Calculated properties

Formula & Space group & Case & Theory & Remark & Highest phonon wavenumber at q = 0 (without LO–TO splitting) [cm^-1] & lab value \\
\hline
RbKLiAs & P2$_{1}$/m, no. 11 & - & MACE-MPA-0 (machine-learned potential) & without LO-TO splitting & 467 & - \\
Ag$_{2}$ZnSiS$_{4}$ & Pmn2$_{1}$, no. 31 & (001)-plane biaxial strain: -2% & r2SCAN & without LO-TO splitting & 536 & - \\
MgAgI$_{3}$ & R$\bar{3}$, no. 148 & - & r2SCAN & without LO-TO splitting & 229 & - \\
TiAgF$_{6}$ & P$\bar{1}$, no. 2 & (001)-plane biaxial strain: +1.5% & r2SCAN & without LO-TO splitting & 630 & - \\
AgGa$_{2}$AsTe$_{2}$ & I$\bar{4}$m2, no. 119 & - & HSE06 & without LO-TO splitting & 252 & - \\
fluorite-type BaBr2 & Fm-3m & - & revPBE0 & without LO-TO splitting & 97 & - \\
HfSn$_{3}$O$_{8}$ & P$\bar{4}$m2, no. 115 & -1.5% strain along [001], no Poisson relaxation & PBEsol & without LO-TO splitting & 748 & - \\
rock-salt ZrN & - & (111)-plane biaxial strain: -2.4% & AM05 & without LO-TO splitting & 526 & - \\
A15 Cr$_{3}$Si & - & (110)-plane biaxial strain: -1.2% & PBEsol & without LO-TO splitting & 446 & - \\
SnO2 & P-3m1 & - & HSE06+D3(BJ) & without LO-TO splitting & 541 & SnO2 (rutile, P42/mnm): highest zone-centre phonon = 779.5 cm⁻¹ (powder, 80 K, Raman spectroscopy) \\
Cd$_{4}$SSe$_{2}$Te & P4/mmm, no. 123 & - & SevenNet-l3i5 (machine-learned potential) & without LO-TO splitting & 242 & - \\
TiSn & P6$_{3}$/mmc, no. 194 & with the lattice vectors of TiGe & r2SCAN & without LO-TO splitting & 361 & - \\